Simulation summary

Within r2SCAN+D3(BJ), orthorhombic B$_3$N$_2$P (space group Fmm2, orthorhombic) is found to have a volume of 11.5 Å³/atom.
Within r²SCAN, monoclinic Nb$_2$Hf$_3$C$_4$ (space group C2/m, monoclinic) is found to have a volume of 13.2 Å³/atom.
trigonal In$_3$NAs$_2$ (space group P3m1, trigonal) (under 2 GPa pressure) was studied in r²SCAN, where its volume equals 23.2 Å³/atom.
Within HSE, orthorhombic GeSiCSn (space group I2$_1$2$_1$2$_1$, orthorhombic) (uniaxially strained by -1% along [010]) is found to have a volume of 17.7 Å³/atom.
orthorhombic CrMo$_2$WC$_4$ (space group Pmm2, orthorhombic) (Pmm2-ordered, unlike-pair fraction 44%) was studied in r²SCAN, where its volume equals 9.9 Å³/atom.
trigonal TlInF$_6$ (space group P3, trigonal) was studied in HSE, where its volume equals 16.7 Å³/atom.
Within MACE-MPA-0 (machine-learned potential), tetragonal Au$_3$Mn (space group I4/mmm, tetragonal) (remark: not the ground state) is found to have a volume of 17.4 Å³/atom.
orthorhombic SnAg$_2$Se$_2$Te (space group Cmc2$_1$, orthorhombic) (under 1 GPa pressure) was studied in PBE0-1/3, where its volume equals 29.0 Å³/atom.
Within LDA, tetragonal Al$_4$PtSi (space group P4/mmm, tetragonal) is found to have a volume of 17.0 Å³/atom.
Within LDA, monoclinic TiZrSe$_4$ (space group P2/m, monoclinic) is found to have a volume of 21.6 Å³/atom. As measured, it has a volume of 23.13 Å³/atom (diffraction).
Within SCAN+rVV10, hexagonal PbPdLa (space group P-6m2, hexagonal) is found to have a volume of 25.3 Å³/atom.
rhombohedral MoTa$_4$ (space group R-3m, rhombohedral) was studied in r²SCAN, where its volume equals 17.5 Å³/atom.